Computed values

[G0W0 with spin-orbit coupling] β-TeO2: calculated bandgap energy = 3.8 eV [experiment: optical gap 3.7 eV (optical absorption)]
[r2SCAN+rVV10] AlSiNSeF2 [#63]: volume per atom = 14 Å³/atom